Simulation summary

tetragonal Cd5S2Se3 (I4/mmm, No. 139), -1.2% axial strain in the [001] direction; WC; average volume per atom 21.3 A^3/atom
orthorhombic sulfur dioxide (Aea2, No. 41), P = 1 GPa; r²SCAN+D3(BJ); average volume per atom 15.8 A^3/atom; vs experiment: SO2 (Aea2) at ambient pressure: volume 18.45 Å³/atom (143 K, diffraction)
tetragonal strontium zinc oxide (P4/mmm, No. 123); optB88-vdW; average volume per atom 14.1 A^3/atom; vs experiment: SrZnO2 (Pnma): volume 13.90 Å³/atom (diffraction)
γ-tellurium dioxide (P212121, No. 19), +1% axial strain in the [001] direction; PET-MAD-S 1.6 (machine-learned potential); average volume per atom 15.8 A^3/atom; vs experiment: unstrained TeO2 (P212121): volume 15.23 Å³/atom (diffraction)
orthorhombic Ag2BeGeSe4 (Fmm2, No. 42); MACE-MPA-0 (machine-learned potential); average volume per atom 23.7 A^3/atom
orthorhombic GaMn2Zn5 (Pbam, No. 55); PET-OMat-S (machine-learned potential); average volume per atom 13.8 A^3/atom
rhombohedral Al2In3N2Sb3 (R3m, No. 160); r2SCAN; average volume per atom 24.3 A^3/atom
rhombohedral AuBa2FO2 (R-3m, No. 166); SevenNet-0 (machine-learned potential); average volume per atom 23.8 A^3/atom
monoclinic C6H7NSe3 (P21/m, No. 11); rVV10; average volume per atom 12.9 A^3/atom
monoclinic Ge4Hf3Pd4Zr (Pm, No. 6), biaxially strained by -0.5% in the (001) plane; HSE06; average volume per atom 16.7 A^3/atom
hexagonal Al3Cu2IrSc3 (P-62m, No. 189); r2SCAN; average volume per atom 17.0 A^3/atom
monoclinic FeMnNi3Pd3 (C2/m, No. 12); SevenNet-0 (machine-learned potential); average volume per atom 13.0 A^3/atom
monoclinic C8H6Te2 (P21/c, No. 14); HSE06+D3(BJ); average volume per atom 13.0 A^3/atom
triclinic Ag4S6SeTeTl4 (P1, No. 1); SevenNet-0 (machine-learned potential); average volume per atom 27.8 A^3/atom
monoclinic Ca2Cl2HgO2 (C2/m, No. 12); PBEsol; average volume per atom 19.4 A^3/atom
tetragonal Al4CuIr3La2 (P-4m2, No. 115); optPBE-vdW; average volume per atom 19.3 A^3/atom
triclinic C12H12Br4CuN2 (P-1, No. 2), P = 8 GPa; r²SCAN+D3(BJ); average volume per atom 9.5 A^3/atom; vs experiment: C12H12Br4CuN2 (P-1) at ambient pressure: volume 12.62 Å³/atom (120 K, diffraction)
tetragonal Mo8TiV3 (P-4m2, No. 115); PET-OMat-S (machine-learned potential); average volume per atom 16.4 A^3/atom
cubic cesium hexafluorosilicate (Fm-3m, No. 225), biaxially strained by -2% in the (111) plane; PET-OMat-S (machine-learned potential); average volume per atom 20.2 A^3/atom; vs experiment: unstrained Cs2SiF6 (Fm-3m): volume 19.52 Å³/atom (diffraction)
monoclinic C3Si2 (C2/m, No. 12), +1% axial strain in the [100] direction; r2SCAN; average volume per atom 10.0 A^3/atom
tetragonal AlCr6Si (P4/mmm, No. 123); r²SCAN-L (remark: doubtful); average volume per atom 12.3 A^3/atom
AlB2-type titanium diboride (P6/mmm, No. 191), +3.6% axial strain in the [11-20] direction; HSE06; average volume per atom 8.6 A^3/atom; vs experiment: unstrained TiB2 (P6/mmm): volume 8.55 Å³/atom (diffraction)
YIrP (P-6m2); PET-OMat-S (machine-learned potential); average volume per atom 19.0 A^3/atom
monoclinic AlGaInIr2PdTa3 (Pm, No. 6), +0.75% axial strain in the [001] direction; r2SCAN; average volume per atom 16.2 A^3/atom